Computed values

Q: What does BEEF-vdW give for Si_As in BaCu4As2 in No. 166 (1 in 8)?
A: The density of states within about 0.4 eV of the Fermi level is 0.291 states/eV per atom.

Q: What does PBEsol give for the (110) face of Rh2NiAl in No. 225 (8.3 Å film)?
A: The density of states within about 0.2 eV of the Fermi level is 1.243 states/eV per atom, the spin polarisation near the Fermi level is -17.80 % and the largest spin moment on one atom is 0.777 μB.

Q: What does r2SCAN give for CrNiP in Pnma (remark: not the ground state)?
A: The net moment is 1.0 μB per atom.
When CrNiP (Pnma) is measured, the saturation moment per atom is 0.272 μB (polycrystal, 4.2 K, SQUID magnetometry).

Task: estimate the SevenNet-0 (machine-learned potential) result for Hf5ZrVN7 in R3m (remark: not the ground state).
Answer: shear modulus (Hill average) 76.23 GPa, Young's modulus (Hill average) 208.8 GPa, elastic constant C11 358.9 GPa, elastic constant C12 216.6 GPa, elastic constant C13 224.7 GPa and elastic constant C33 349.8 GPa

Q: What does HSE06 give for V_O[0] in LaZnSbO in No. 166 (32-atom cell, from the pure elements) (remark: doubtful: it includes the strain energy of another functional's geometry)?
A: The defect formation energy is 6.1 eV.

Task: estimate the PET-OMat-S (machine-learned potential) result for Ni2InSnBi2 in P42/mcm.
Answer: energy of formation 0.0 eV per atom

Q: What does r2SCAN give for Bi_Te (next to 1 Al) in LaAlTe2 in No. 6 (1 in 12)?
A: The substitution energy is 1.9 eV.

Q: What does r2SCAN+rVV10 give for the (101) surface of NbCrN in P4/nmm (11.1 Å film)?
A: The surface energy is 4.0 J/m².